Crystal	Space group	System	lab value	Functional	Remark	Highest zone-center phonon [cm⁻¹]
NbMo2Si6	C222	-	-	GGA-PBEsol	without LO-TO splitting	425
tetragonal MgPd4Zn2Ga	#123	-	-	HSE06	without LO-TO splitting	278
FeRhCoSi	F-43m	+2% uniaxial strain along [001]	-	r²SCAN	without LO-TO splitting	292
Li2BaTiO4	I-42m	-	-	PBEsol+U	without LO-TO splitting	691
cubic Bi12SnO20	#197	uniaxially strained by -1.2% along [111]	-	r²SCAN	without LO-TO splitting	644
orthorhombic HfNbTa2Ge2	#63	pressure: 2.5 GPa	-	GGA-PBEsol	without LO-TO splitting	277
orthorhombic InGaAlAs3	#20	-	-	r²SCAN	without LO-TO splitting	362
tetragonal Rh5Zn	#123	+2.4% isotropic strain within the (001) plane	-	HSE06	without LO-TO splitting	233
trigonal Mg3Cu3S4Te2	#156	pressure: 1 GPa	-	GGA-PBEsol	without LO-TO splitting	410
β-NiMn	-	[110] axis strained by +1.6%, remaining dimensions unchanged	-	PET-OMat-S (machine-learned potential)	without LO-TO splitting	242
rhombohedral BaIrGe2	#166	-	-	MACE-MPA-0 (machine-learned potential)	without LO-TO splitting	160
tetragonal BaEu4Na	#123	-	-	GGA-PBEsol	without LO-TO splitting	134
cubic Be3ZnSe4	#215	pressure: 10 GPa	-	vdW-DF3-opt1	without LO-TO splitting	620
rhombohedral K2LaTlI6	#146	with the lattice vectors of K2YTlI6	-	r²SCAN	without LO-TO splitting	131
gallium antimonide	-	under +4.5% shear between [110] and [001]	unstrained GaSb (zinc blende, F-43m): highest zone-centre phonon 225.6 cm⁻¹ (Raman scattering)	BLYP	without LO-TO splitting	197
tetragonal Fr5CuO2Te	#123	-2% isotropic strain within the (110) plane	-	r²SCAN	without LO-TO splitting	619
rhombohedral Na2InRhCl6	#146	with the lattice vectors of Na2LiRhCl6	-	r²SCAN	without LO-TO splitting	271
HfScTa4	F-43m	-	-	PET-OMat-S (machine-learned potential)	without LO-TO splitting	203
Cs2Na2HgP2	R-3m	-	-	HSE06	without LO-TO splitting	338
tetragonal YRu2GeSi	#107	-	-	optB86b-vdW	without LO-TO splitting	396
rhombohedral ordered NaBr0.5I0.5	#166	-	-	GGA-PBEsol	without LO-TO splitting	183
monoclinic ordered Cd0.25Hg0.25Zn0.5Se	#8	uniaxially strained by -2% along [100]	-	PET-MAD-S 1.6+D3(BJ) (machine-learned potential)	without LO-TO splitting	213
cubic ErMnFe4	#216	-	-	PET-OMat-S (machine-learned potential)	without LO-TO splitting	321
hexagonal rubidium cadmium chloride	#194	-1.5% isotropic strain within the (10-10) plane	-	r²SCAN	without LO-TO splitting	265
cubic SnPd2Cu	#225	-	-	r²SCAN	without LO-TO splitting	177
Ag6TeO6	R-3	-	-	HSE06	doubtful: it relaxed to a cell whose proportions differ from the given one's by over 8%; without LO-TO splitting	663
orthorhombic TiZrGe	#25	-	-	SevenNet-0 (machine-learned potential)	without LO-TO splitting	240
tetragonal Cu2Al	#139	-	-	SevenNet-0 (machine-learned potential)	without LO-TO splitting	278
tetragonal NbRh	#123	+1.6% isotropic strain within the (100) plane	-	GGA-PBEsol	without LO-TO splitting	208
tetragonal aluminum monoxycarbide	#122	uniaxially strained by -2% along [100]	-	GGA-PBEsol	without LO-TO splitting	808
tetragonal TaNi2Si2	#139	-	-	HSEsol	without LO-TO splitting	577
rhombohedral YCd2AsO6	#146	-	-	HSE06	without LO-TO splitting	753